Compound  Space group  Case  observed  Method  Volume [Å³ per atom]
cubic ZrPbO3  -  starting symmetry: Pmmm  ZrPbO3 (Pbam): volume 14.27 Å³/atom (100 K, diffraction)  r2SCAN  14.4
rhombohedral Ni7K4Ge2  R-3m, No. 166  -  -  PBE  20.2
ZrO2  P42/nmc  -  volume 11.13 Å³/atom (diffraction)  PBEsol+U  11.1
monoclinic NbTi3B4  Pm, No. 6  biaxially strained by -3.6% in the (010) plane  -  PBE  10.3